Calculations on Zr3Se (space group Cmcm, #63) (+4.5% uniaxial strain along [010], other dimensions held) with DFT-r2SCAN yield a density of states within about 0.2 eV of the Fermi energy of 0.713 states/eV per atom, a ΔE vs. the undeformed cell of 24.01 meV/atom and a σ_uniaxial (tensile > 0) of 7.552 GPa.
Calculations on LuScNi2Ga4 (space group Amm2, #38) with DFT-PBEsol yield a density of states within about 0.2 eV of the Fermi energy of 0.377 states/eV per atom.
With DFT (LDA), we obtain for L12 Pt3Sn (+1.8% shear strain between [110] and [001]) a density of states within about 0.2 eV of the Fermi energy of 0.302 states/eV per atom, a mean carrier speed at the Fermi energy of 3.117 10⁵ m/s, a ΔE vs. the undeformed cell of 1.233 meV/atom and a shear stress component of 1.428 GPa.
With PBEsol+SOC, we obtain for Fe2PtMnNi4 (space group P4/mmm, #123) a density of states within about 0.2 eV of the Fermi energy of 1.034 states/eV per atom, a highest spin magnetic moment among all atomic sites of 2.885 Bohr magnetons and a highest atom-resolved orbital moment m_L in absolute value of 0.076 Bohr magnetons.
Calculations on TiAu2 (space group P6/mmm) with OFR2 yield a density of states within about 0.2 eV of the Fermi energy of 0.689 states/eV per atom and a mean carrier speed at the Fermi energy of 4.390 10⁵ m/s.
With DFT-PBEsol, we obtain for Cr2Hf2C3 (space group R3m) (+2% biaxial strain in the (10-10) plane) (remark: doubtful: the average over energy may be far from the value at the Fermi level itself, and can even change the other way) a density of states within about 0.2 eV of the Fermi energy of 0.326 states/eV per atom.
With DFT-HSE06, we obtain for CuAuSn (space group I4/mmm, #139) a density of states within about 0.2 eV of the Fermi energy of 0.245 states/eV per atom.
Calculations on FeCo5Pd (space group R3m, #160) (-1.6% uniaxial strain along [11-20]) with DFT-r2SCAN yield a density of states within about 0.2 eV of the Fermi energy of 0.812 states/eV per atom, an electron spin polarization in an energy window around E_F of -66.36 % and a highest spin magnetic moment among all atomic sites of 2.825 Bohr magnetons.
With DFT-PBEsol, we obtain for La2Rh4NiAs3 (space group P-4m2) a density of states within about 0.2 eV of the Fermi energy of 0.800 states/eV per atom.
Calculations on MnRhNiAl (space group Pmmm, #47) (on the lattice of MnRhNiGa) with DFT (LDA) yield a density of states within about 0.2 eV of the Fermi energy of 0.446 states/eV per atom, a mean carrier speed at the Fermi energy of 4.016 10⁵ m/s, an electron spin polarization in an energy window around E_F of 11.42 %, a highest spin magnetic moment among all atomic sites of 3.341 Bohr magnetons, a magnetocrystalline anisotropy per atom (positive favours an easy axis over an easy plane) of -0.102 meV/atom and a volumetric magnetocrystalline anisotropy K_mc (positive for easy axis, negative for easy plane) of -1.334 MJ/m³.
With SCAN+rVV10, we obtain for Ag2Cd2InGa (space group Pm, #6) (+3.6% biaxial strain in the (001) plane) a density of states within about 0.2 eV of the Fermi energy of 0.326 states/eV per atom.
With optB88-vdW, we obtain for Co3Ni (space group P63/mmc) (-2.4% uniaxial strain along [1-100]) a density of states within about 0.2 eV of the Fermi energy of 0.676 states/eV per atom, an electron spin polarization in an energy window around E_F of -55.12 % and a highest spin magnetic moment among all atomic sites of 1.579 Bohr magnetons.
With MS-PBEl, we obtain for NbTi2SSe5 (space group P3m1) (+3% biaxial strain in the (0001) plane, other dimensions held) (remark: doubtful) a density of states within about 0.2 eV of the Fermi energy of 0.438 states/eV per atom.
With rVV10, we obtain for V5Se2 (space group I4/mmm, #139) a density of states within about 0.2 eV of the Fermi energy of 1.016 states/eV per atom.
With DFT-r2SCAN, we obtain for Ti5Pb (space group Cmmm, #65) (+1% biaxial strain in the (001) plane, other dimensions held) a density of states within about 0.2 eV of the Fermi energy of 1.124 states/eV per atom, a ΔE vs. the undeformed cell of 1.841 meV/atom and an average in-plane stress (σ_xx + σ_yy)/2 (tensile > 0) of 2.312 GPa.
Experiment gives unstrained MnGe (B20 cubic, P213) an ordered moment of 1.83 μB (for Mn, 10 K, neutron powder diffraction). Calculations on B20-type MnGe (-1% biaxial strain in the (111) plane) with DFT-r2SCAN yield a density of states within about 0.2 eV of the Fermi energy of 0.476 states/eV per atom, an electron spin polarization in an energy window around E_F of -14.11 % and a highest spin magnetic moment among all atomic sites of 2.820 Bohr magnetons.
Calculations on Rh2MnGa (space group Fm-3m) (on the lattice of Co2MnGa) with AM05 yield a density of states within about 0.2 eV of the Fermi energy of 0.458 states/eV per atom, a mean carrier speed at the Fermi energy of 2.406 10⁵ m/s, an electron spin polarization in an energy window around E_F of 90.42 % and a highest spin magnetic moment among all atomic sites of 3.112 Bohr magnetons.
Calculations on Ag4CuAl5 (space group P4/mmm) (on the lattice of Rh4CuAl5) with DFT-PBEsol yield a density of states within about 0.2 eV of the Fermi energy of 0.314 states/eV per atom.
Calculations on MoCu5 (space group Cmmm) (on the lattice of MoIr5) with DFT-r2SCAN yield a density of states within about 0.2 eV of the Fermi energy of 1.015 states/eV per atom.
With DFT-r2SCAN, we obtain for SnRhF6 (space group R-3, #148) a density of states within about 0.2 eV of the Fermi energy of 0.325 states/eV per atom.
Calculations on SrTiH4 (space group R-3m, #166) with WC yield a density of states within about 0.2 eV of the Fermi energy of 0.355 states/eV per atom.
With DFT-PBEsol, we obtain for NbAlCo (space group P63/mmc, #194) (on the lattice of NbRuCo) a density of states within about 0.2 eV of the Fermi energy of 0.503 states/eV per atom, a Voigt–Reuss–Hill shear modulus of 73.52 GPa, a Young's modulus (Voigt–Reuss–Hill average) of 198.7 GPa, a second-order elastic constant C11 of 345.2 GPa, a second-order elastic constant C12 of 244.0 GPa and a second-order elastic constant C13 of 126.7 GPa.
With DFT-r2SCAN, we obtain for Au6InSb (space group I4/mmm) a density of states within about 0.2 eV of the Fermi energy of 0.297 states/eV per atom, a Voigt–Reuss–Hill shear modulus of 20.77 GPa, a Young's modulus (Voigt–Reuss–Hill average) of 58.74 GPa, a second-order elastic constant C11 of 141.2 GPa, a second-order elastic constant C12 of 75.99 GPa and a second-order elastic constant C13 of 102.3 GPa.
With DFT-r2SCAN, we obtain for IrNiSi (space group P4/nmm, #129) (at 6 GPa) a density of states within about 0.2 eV of the Fermi energy of 0.742 states/eV per atom.
With DFT-PBEsol, we obtain for Fe3CoPdMn (space group P3m1, #156) (at 5 GPa) a density of states within about 0.2 eV of the Fermi energy of 1.330 states/eV per atom, an electron spin polarization in an energy window around E_F of -3.58 % and a highest spin magnetic moment among all atomic sites of 2.639 Bohr magnetons.
Calculations on NbCrMo4 (space group Cmmm, #65) with DFT-r2SCAN yield a density of states within about 0.2 eV of the Fermi energy of 0.538 states/eV per atom, a Voigt–Reuss–Hill shear modulus of 111.0 GPa, a Young's modulus (Voigt–Reuss–Hill average) of 290.0 GPa, a polycrystalline Poisson's ratio ν (Hill average) of 0.306, an aggregate compressional wave velocity V_P of 6.451 km/s and a polycrystalline shear wave velocity of 3.408 km/s.
With DFT-r2SCAN, we obtain for La2Pt3Hg3 (space group Amm2, #38) (-1.6% biaxial strain in the (001) plane) a density of states within about 0.2 eV of the Fermi energy of 0.473 states/eV per atom, a ΔE vs. the undeformed cell of 4.105 meV/atom and an average in-plane stress (σ_xx + σ_yy)/2 (tensile > 0) of -1.774 GPa.
With MS0, we obtain for Pb2MnMoO6 (space group I4/m, #87) (remark: doubtful) a density of states within about 0.2 eV of the Fermi energy of 0.282 states/eV per atom, an electron spin polarization in an energy window around E_F of -80.16 % and a highest spin magnetic moment among all atomic sites of 3.571 Bohr magnetons.
Calculations on TiNiZn5 (space group P4/mmm) (+2.4% biaxial strain in the (001) plane, other dimensions held) with DFT-r2SCAN yield a density of states within about 0.2 eV of the Fermi energy of 0.430 states/eV per atom and an average in-plane stress (σ_xx + σ_yy)/2 (tensile > 0) of 4.899 GPa.
Calculations on YCo2NiGa4 (space group R-3m, #166) (-0.5% uniaxial strain along [0001]) with HISS yield a density of states within about 0.2 eV of the Fermi energy of 0.341 states/eV per atom.
With DFT-r2SCAN, we obtain for cubic perovskite BaNbO3 (-0.5% biaxial strain in the (111) plane) a density of states within about 0.2 eV of the Fermi energy of 0.251 states/eV per atom, a ΔE vs. the undeformed cell of 0.765 meV/atom and an average in-plane stress (σ_xx + σ_yy)/2 (tensile > 0) of -1.572 GPa.
Calculations on Ta2SnS4Se2 (space group P3m1, #156) (+2.4% biaxial strain in the (0001) plane, other dimensions held) with rev-vdW-DF2 yield a density of states within about 0.2 eV of the Fermi energy of 0.776 states/eV per atom, a ΔE vs. the undeformed cell of 10.53 meV/atom and an average in-plane stress (σ_xx + σ_yy)/2 (tensile > 0) of 2.850 GPa.